Li3MnFe2F12 (I4_1md, tetragonal) was studied in HSE06 hybrid DFT, where its calculated VBM–CBM gap equals 3.46 eV.

NbV2Al (Fm-3m, cubic) was studied in r2SCAN meta-GGA, where its largest atomic magnetic moment equals 2.10 Bohr magnetons, its magnetisation μ_0M equals 0.00 T and its E(lowest non-FM order) − E(FM) equals -367 meV per magnetic atom.

PtSe2 (P-3m1, trigonal) was studied in r2SCAN meta-GGA, where its V/N equals 23.3 Å³ per atom. In experiments on it, the volume is 20.18 Å³/atom (diffraction).

NaSc2NbO6 (R3) was studied in r²SCANh, where its calculated VBM–CBM gap equals 5.41 eV.

Within r²SCAN+rVV10, Hg2Al4Po3Te5 (Pm, monoclinic) is found to have a net magnetization of 0.00 μ_B/atom.

The (211) surface of Ti3Zn (Pm-3m) was studied in r2SCAN meta-GGA, where its surface formation energy equals 2.20 J m⁻².

Cs2TaBr6 (I4/mmm, tetragonal) was studied in r²SCAN+rVV10, where its V/N equals 34.0 Å³ per atom.

Within r2SCAN meta-GGA, MnTcO4 (P2/c, monoclinic) is found to have a formation energy of -1.83 eV atom⁻¹.

Lu3AgSiS7 (P63) was studied in r²SCANh, where its net magnetization equals 0.00 μ_B/atom.

CrO (P2/c, monoclinic) was studied in r²SCAN+U, where its ρ_calc equals 4.91 g cm⁻³ and its energy relative to competing phases equals 124 meV atom⁻¹.

Within r²SCAN+rVV10, Tl2ZnSiTe4 (I-42m, tetragonal) is found to have a net magnetization of 0.00 μ_B/atom.

Within HSE06+D3, rhombohedral LaOF (R-3m, rhombohedral) is found to have a calculated VBM–CBM gap of 5.88 eV.

Ni3Sb4O6F6 (I-43m, cubic) was studied in r²SCAN+U, where its ρ_calc equals 5.45 g cm⁻³ and its energy relative to competing phases equals -22 meV atom⁻¹. Experimentally, it has a density of 5.501 g/cm³ (cubic, X-ray density).

Fe4TlSb12 skutterudite was studied in r2SCAN meta-GGA, where its V/N equals 23.4 Å³ per atom.

LiMnNiGe (F-43m) was studied in DFT (PBE), where its net magnetization equals 0.00 μ_B/atom.

Within r²SCAN+rVV10, CsLiBeO2 (Pbcm, orthorhombic) is found to have a V/N of 15.7 Å³ per atom.

TlPrHgTe3 (P6_3mc, hexagonal) was studied in HSE06 hybrid DFT (remark: 4f levels left out), where its calculated VBM–CBM gap equals 1.08 eV.

Within r2SCAN meta-GGA, AgRe2O8 (P-4m2, tetragonal) is found to have a V/N of 20.3 Å³ per atom.

Within r²SCAN+U, Co3F8 (C2/m, monoclinic) is found to have a largest atomic magnetic moment of 3.08 Bohr magnetons, a magnetisation μ_0M of 0.43 T and an E(lowest non-FM order) − E(FM) of -51 meV per magnetic atom.

LiVIr2 (Fm-3m) was studied in r2SCAN meta-GGA, where its net magnetization equals 0.00 μ_B/atom.

LaRhSn (C2/m, monoclinic) was studied in r2SCAN meta-GGA, where its V/N equals 24.5 Å³ per atom.

Mn4Ir7Ge6 (Im-3m, cubic) was studied in r2SCAN meta-GGA, where its ρ_calc equals 12.80 g cm⁻³, its energy relative to competing phases equals 43 meV atom⁻¹, its cohesive energy of the solid equals 5.42 eV atom⁻¹ and its total density of states (TDOS) at E_F equals 0.32 per eV per atom.

Within HSEsol, CsAu3S2 (P-3m1, trigonal) is found to have a calculated VBM–CBM gap of 2.66 eV.

Within PBEsol+DMFT at 600 K with a fixed double counting, paramagnetic, Fe3AlC (R-3m, rhombohedral) (double counting: fixed, kelvin: 600) is found to have a band gap of the paramagnetic state from DMFT of 0.0 eV, a DMFT mass renormalization of 2.3, a linear specific-heat coefficient γ (DMFT, per f.u.) of 59.1 mJ/(mol K²), a largest long-lived local moment of the paramagnet along a single axis from dynamical mean-field theory of 0.9 Bohr magnetons and a largest DMFT instantaneous on-site magnetic moment (z component) of 1.95 Bohr magnetons.